First-principles data

compound  space group  theory  volume [Å³ per atom]  expt.
Y5W2S12  C2/m  PET-OMat-S (machine-learned potential)  22.9  -
Sc4BiTeS2  Pmmm  r²SCAN  22.5  -
ordered In<sub>3</sub>Te<sub>2</sub>Se<sub>1.5</sub>S<sub>0.5</sub>  No. 1  PBEsol  27.1  -
Be1 Ge1 P4 Sn1 Zn1  No. 82  r²SCAN  20.0  -
Y2CoIn  Cmcm  PBEsol  22.9  -
Ba3 Ra1 Te4  No. 221  r²SCAN  45.1  -
ordered Sn<sub>0.5</sub>Si<sub>0.5</sub>BiTe<sub>3</sub>  No. 157  rev-vdW-DF2  34.6  -
Nb1 Si4 Ti4 V1  No. 83  PBEsol  14.6  -
Ba2Sr2Zn  I4/mmm  r²SCAN  48.9  -
ordered Rb<sub>1.5</sub>Na<sub>0.5</sub>AuBi  No. 6  PBEsol  35.2  -
Cu1 In1 S3 Sr1  No. 63  PET-OMat-S (machine-learned potential)  21.2  -
MnPtTe4  P2/m  PBEsol  24.0  -
NbV4W5  P4/mmm  PBEsol  14.6  -
Hf1 Sr2 Te4  No. 55  r²SCAN  35.3  -
As4 Cd1 Ga1 In1 Si1  No. 82  r²SCAN  24.7  -
CuIrS2  C2/m  HSE06  16.9  -
Nb4 Ru1 Ta4  No. 139  PBEsol  17.0  -
Ag6 Al6 La2 Y1  No. 69  r²SCAN  21.0  -
K1 Mo3 Te3  No. 176  r2SCAN+SOC  27.4  -
Hf2ZnC  R-3m  PET-MAD-S 1.6 (machine-learned potential)  16.0  -
Bi1 Cu6 Sb1 Te8  No. 38  MACE-MPA-0 (machine-learned potential)  29.2  -
Cu2 Pt1  No. 164  PBEsol  12.8  -
ordered Cu<sub>2</sub>NiSi<sub>0.5</sub>Ge<sub>0.5</sub>O<sub>5</sub>  No. 8  r²SCAN  11.5  -
Cr4AuGeC2  P-6m2  MACE-MPA-0 (machine-learned potential)  11.5  -
Ag1 Au1 Cr1 Pd1  No. 47  r²SCAN  16.2  -
Mg2 Ni1 O4  No. 65  LDA  9.8  -
Mg3BeC2  Pn-3m  PBEsol  11.7  -
SrPd4In6  I-42m  PBEsol  22.0  -
Al1 Mg2 Rh2  No. 127  SevenNet-l3i5 (machine-learned potential)  16.8  -
Ga2 Mg1  No. 139  PET-OMat-S (machine-learned potential)  19.3  Ga2 Mg1 (P63/mmc): volume 19.01 Å³/atom (diffraction)
TaRu2In  P4/mmm  r2SCAN+rVV10  15.9  -
P2WO8  P-3m1  rVV10  12.3  -